DFT results

Formula & Space group & System & Method & Remark & Result & experiment \\
\hline
In6PAs5 & R3 & - & PET-MAD-S 1.6 (machine-learned potential) & - & Hill shear modulus 26.64 GPa; VRH Young's modulus 69.25 GPa; elastic stiffness c11 95.32 GPa; elastic stiffness c12 43.47 GPa; elastic stiffness c13 31.71 GPa; elastic stiffness c33 114.2 GPa & - \\
Co5O8 & F-43m & - & GGA-PBEsol & - & D(E) averaged from about 0.4 eV below to about 0.4 eV above EF 0.857 states/eV per atom; DOS spin polarization near EF -42.99 %; maximum site-projected spin moment 2.433 μB & - \\
MgAg2Sn & P4/mmm & - & GGA-PBEsol & doubtful & Fermi-surface average of vF 10.20 10⁵ m/s & - \\
TlInCl6 & C2 & - & HSE06+D3 & - & calculated electronic band gap 3.78 eV & - \\
Co2FeAl4 & I4mm & - & r²SCAN+SOC & - & D(E) averaged from about 0.2 eV below to about 0.2 eV above EF 0.397 states/eV per atom; maximum site-projected spin moment 2.651 μB; largest single-atom μ_orb (magnitude) 0.052 μB & - \\
La2GaAl2Sn & P-6m2 & ordering with P-6m2 symmetry, 62% of pairs unlike & r²SCAN & - & ΔEf -0.71 eV per atom & - \\
As2TeSeBr2 & Pm & - & rVV10 & without LO-TO splitting & ω_max(Γ) 221 cm-1 & - \\
Pd3Tl2SeS & R3m & - & MACE-MPA-0 (machine-learned potential) & - & mean atomic volume 21.7 Å3/atom & - \\
Heusler TaCo2Al & - & (001) in-plane biaxial strain of -1% & r²SCAN & - & D(E) averaged from about 0.2 eV below to about 0.2 eV above EF 0.202 states/eV per atom; Fermi-surface average of vF 4.824 10⁵ m/s; DOS spin polarization near EF 100 %; maximum site-projected spin moment 1.157 μB; elastic strain energy 3.012 meV/atom; mean biaxial stress (tension positive) -3.563 GPa & unstrained TaCo2Al (Fm-3m): ordered moment = 0.75 μB (for Co) \\
C2H12N12O4 & C2/c & at 2 GPa & rVV10 & - & mean atomic volume 8.6 Å3/atom & C2H12N12O4 (C2/c) at ambient pressure: volume = 9.21 Å³/atom (173 K, diffraction) \\
Ta7V & R-3m & - & optB88-vdW & - & D(E) averaged from about 0.2 eV below to about 0.2 eV above EF 1.425 states/eV per atom & - \\
CsUO3Br & P2_1/m & - & r²SCAN & - & lowest optical phonon frequency at Γ (imaginary shown as negative) 27.85 cm-1; mean electronic dielectric constant ε∞ 3.451; polarization-averaged long-wavelength refractive index 1.858 & - \\
Ge2SeTe & R3m & ordering with R3m symmetry, 55% of pairs unlike & r²SCAN+rVV10 & - & mean atomic volume 27.0 Å3/atom & - \\
Fe2CrCSn & P4/mmm & - & GGA-PBEsol & - & lowest optical phonon frequency at Γ (imaginary shown as negative) 100.2 cm-1 & - \\
LaYBi2 & P4/mmm & - & PET-OMat-S (machine-learned potential) & - & elastic stiffness c44 13.63 GPa; Poisson's ratio (Voigt–Reuss–Hill average) 0.288; aggregate compressional wave velocity VP 3.199 km s⁻¹; transverse acoustic velocity vT in polycrystalline form 1.746 km s⁻¹; Debye temperature ΘD from the average sound velocity 178.1 K & - \\
Au12Sn3Sb & Fmm2 & - & SOGGA & doubtful: it includes the strain energy of another functional's geometry & ΔEf -0.07 eV per atom & - \\